r²SCAN+rVV10, from the optical spectrum predicts that MgZr6O12 [R-3] has a plasma frequency ω<sub>p</sub> of the free electrons of 0.90 eV.
In the lab, TaTe2 (C2/m) shows a plasma energy of 2.83 eV (in the basal plane, 300 K, ab-plane reflectance). r²SCAN, from the optical spectrum predicts that TaTe2 [P63/mmc] (wavelength: 633, thickness: 10) has a plasma frequency ω<sub>p</sub> of the free electrons of 2.82 eV.